Computed values

compound  symmetry  system  functional  remark  result  experiment
NbZrC2(11-20) surface  R-3m  8.0 Å thin film  DFT (PBE)  -  work function Φ 3.55 eV  -
AlInO3  R3c  Sn atom occupying an Al lattice site (Sn_Al), 1 out of 8  DFT (PBE)  doubtful: it includes the strain energy of another functional's geometry  substitutional energy 5.48 eV  -
Rh3ScB  Pm-3m  neutral Sc on the Rh site (Sc_Rh), relative to the pure elements, supercell of 40 atoms  rSCAN  doubtful: it includes the strain energy of another functional's geometry  defect formation energy 0.22 eV  -
TiSiC2  P3m1  N atom occupying a C lattice site (N_C) (next to 1 Si and 3 Ti), at a (0001) biaxial strain of -1.5% (ordered structure's axes), site fraction 1/16  DFT (PBEsol)  -  substitutional energy -2.76 eV  -
Mo3SSe3Te2  -  neutral Mo vacancy (V_Mo) (next to 2 S, 2 Se and 2 Te) in a sheet, simulation box of 27 atoms  HSE06@PBE  doubtful: the step to a band edge, which was taken from another method's bands, may not hold here  electron affinity (EA) 4.58 eV  -
VTiO4  Cmmm  neutral Ti vacancy (Vac_Ti), simulation box of 24 atoms  DFT (PBE)  -  average nearest-neighbor outward relaxation at the defect site 0.191 Å; largest displacement magnitude among host-lattice atoms 0.256 Å  -
Nb5TaN6  R32  -  DFT (PBE)  -  ΔH_f -1.17 eV atom⁻¹  -
SnSi3  R-3m  Al atom occupying a Sn lattice site (Al_Sn), 1 out of 8  DFT (r2SCAN)  -  electronic DOS in a window of about ±0.4 eV centered on the Fermi energy 0.082 states/eV per atom  -
Al5InAs6  P-3m1  -  DFT (PBE)  -  unit-cell edge length a 3.836 Å; cell length c 18.43 Å  -
La3LuO6  R-3  -  MACE-MPA-0 (machine-learned potential)  -  volume 17.3 A^3/atom  -
SnMg2SiN4(100) surface  I-4  7.1 Å thin film  DFT (PBE)  -  E_surf 2.77 J m⁻²  -
rock-salt ZrC  Fm-3m  (001) surface, 4.7 Å film  DFT (PBEsol)  -  calculated band gap 0.00 eV  -
AlScN2  P4/mmm  -  DFT (PBEsol)  -  volume 9.9 A^3/atom  -
Ga3PAsSb  P3m1  -  PBEsol+D3  -  calculated gap between the highest occupied and lowest unoccupied levels 0.000 eV  -
InGaSb2  P3m1  -  DFT (LDA)  doubtful: it includes the strain energy of another functional's geometry  ΔH_f -0.10 eV atom⁻¹  -
beta-gallium selenide  P63/mmc  nanosheet, 4 monolayers  PBE+D4  -  ionization potential (IP) 5.30 eV  GaSe (phase not stated): ionisation energy 5.4 eV
Nb2TaP3  Cm  neutral Nb vacancy (V_Nb) (site 2 of 4), relative to the pure elements, supercell of 36 atoms  DFT (PBEsol)  doubtful  defect formation energy 4.74 eV  -
TaZrCN(11-20) surface  R3m  9.6 Å thin film  DFT (PBE)  -  average nearest-neighbour interatomic distance 2.157 Å; distance between the top and bottom atomic planes of the slab 8.051 Å; shortest interatomic distance 2.064 Å  -
HfTeSe  P3m1  S atom occupying a Se lattice site (S_Se), 1 out of 9  PBE+D3(BJ)  -  electronic DOS in a window of about ±0.4 eV centered on the Fermi energy 0.219 states/eV per atom  -
Ga6Te4SeS  -  nanosheet  DFT (r2SCAN)  -  mixing energy relative to isostructural Ga3Te2Se and Ga3Te2S sheets 0.331 meV per atom  -
thallium arsenic selenide(11-20) surface  R3m  9.8 Å thin film  HSE06@PBE  -  calculated band gap 1.60 eV  bulk Tl3AsSe3 (R3m): band gap 1.3 eV
Ni4HfY  F-43m  -  DFT (PBEsol)  -  ΔH_f -0.43 eV atom⁻¹  -
platinum dibismuthide  I4/mmm  -  PET-MAD-S 1.6 (machine-learned potential)  -  elastic tensor component C44 2.40 GPa; Hill-averaged Poisson ratio 0.442; longitudinal wave velocity of the polycrystalline aggregate 1.942 km s⁻¹; S-wave velocity of the polycrystalline material 0.626 km s⁻¹; θ_D^el 71.98 K  PtBi2 (cubic beta phase, Pa-3): Debye temperature 199 K (single crystal, calorimetric, relaxation calorimetry)
AuLuGe  P63mc  -  DFT (LDA)  doubtful  electronic DOS in a window of about ±0.2 eV centered on the Fermi energy 0.133 states/eV per atom  -